Computed values

| Formula | Symmetry | System | Method | Volume [Å^3/atom] | measured |
|---|---|---|---|---|---|
| SeO3 | R-3c | - | PET-MAD-S 1.6 (machine-learned potential) | 9.4 | SeO3 (P-421c): volume 15.32 Å³/atom (diffraction) |
| chalcopyrite CuInSe2 | I-42d | under 1 GPa pressure | r2SCAN | 24.2 | CuInSe2 (I-42d) at ambient pressure: volume 24.24 Å³/atom (diffraction) |